How well do first-principles methods describe hexagonal Mn3Ga?

Lattice constant c. Calculations give 4.438 Å with r2SCAN. Experiment gives 4.348 Å and 4.35 Å (hexagonal DO19).

Lattice constant a. Calculations give 5.472 Å with r2SCAN. In the lab it is 5.4 Å (hexagonal DO19), 5.391 Å and 5.401 Å (powder, X-ray diffraction).

Net moment. Calculations give 0.761 μB/atom with PBEsol, 3.325 μB/atom with HSE12s, 0.958 μB/atom with r2SCAN, 3.158 μB/atom with HSE06 and 2.044 μB/atom with LDA. Measurements give 0.015 μB (saturation moment per atom, Ni3Sn type (D0_19), 0 K, from saturation magnetization).